Calculated properties

Task: estimate the r2SCAN+D3 result for fluorite-type strontium chloride (Fm-3m, no. 225).
Answer: ΔEf -2.93 eV/atom
Experimentally, it has a formation enthalpy of -826.8 kJ/mol.

Q: What does r2SCAN give for Pb3O4 (P42/mbc)?
A: The a is 8.912 Å and the c is 6.638 Å.
Experimentally, it has a = 8.8, c = 6.56 Å (minium).

Task: estimate the rVV10 result for orthorhombic cesium tetrachloromercurate (Pnma, no. 62).
Answer: a 9.914 Å, length of lattice vector b 7.452 Å and c 13.144 Å
In the lab, it shows a = 9.814, b = 7.602, c = 13.42 Å (295 K, diffraction, on the paper's own axes).

Task: estimate the PBE0 result for Na2Ti2As2O (I4/mmm).
Answer: a 4.058 Å and c 15.261 Å
In experiments on Na2Ti2As2O (I4/mmm), a = 4.07, c = 15.288 Å (anti-K2NiF4 type).

Task: estimate the PBE+D3 result for hexagonal lutetium manganite (P63cm, no. 185).
Answer: a 6.004 Å and c 11.440 Å
Experimentally, LuMnO3 (P63cm) has a = 6.04, c = 11.395 Å (single crystal, powder X-ray diffraction of ground crystal).

Task: estimate the r2SCAN result for rock-salt europium telluride.
Answer: ΔEf -1.96 eV/atom
Experimentally, EuTe (Fm-3m) has a formation enthalpy of -389.9 kJ/mol (rock-salt, 298 K).

Q: What does BEEF-vdW give for tolbachite (copper(II) chloride)?
A: The spin moment at the Cu site is 0.48 μ_B.
As measured, CuCl2 (C2/m) has an ordered moment of 0.5 μB (monoclinic layered, for Cu, 2 K, neutron powder diffraction).

Q: What does PBE0 give for perovskite rubidium cobalt fluoride?
A: The calculated band gap Eg is 5.93 eV.

Q: What does revPBE+D3 give for orthorhombic ytterbium ferrite?
A: The calculated band gap Eg is 0.00 eV.
Experimentally, it has an optical gap of 2.1 eV (orthorhombic).

Task: estimate the r2SCAN+D3 result for xenotime terbium phosphate.
Answer: single-crystal elastic constant C33 386 GPa, single-crystal elastic constant C44 76.3 GPa and single-crystal elastic constant C66 15.9 GPa

Task: estimate the B3LYP result for TiBe12 (I4/mmm).
Answer: volume per atom 8.5 Å3/atom

Task: estimate the LDA result for rock-salt NaBr (Fm-3m).
Answer: volume per atom 24.2 Å3/atom
Measurements on it find a volume of 26.65 Å³/atom (305 K, diffraction).

Q: What does LAK give for rutile zinc fluoride (remark: without LO-TO splitting)?
A: The maximum zone-center phonon frequency (no LO-TO splitting) is 532 cm-1.
In experiments on it, the highest zone-centre phonon is 522 cm⁻¹ (rutile, B2g Raman).

Task: estimate the r2SCAN0 result for beta-magnesium silicide.
Answer: highest Γ phonon frequency (with NAC) 365 cm-1 and νLO(Γ) 365 cm-1
Experiment gives Mg2Si (Fm-3m) a zone-centre LO phonon of 350 cm⁻¹ (300 K, free-carrier Drude term subtracted, dispersive Fourier reflection spectroscopy).

Task: estimate the PBE+D3 result for monoclinic B11Li6O22Rb5 (C2, no. 5).
Answer: volume per atom 12.4 Å3/atom
Experiment gives it a volume of 12.34 Å³/atom (153 K, diffraction).

Q: What does PBE+D3 give for HgCl2 (Pnma)?
A: The calculated band gap Eg is 2.78 eV.
Experimentally, it has a band gap of 4.4 eV.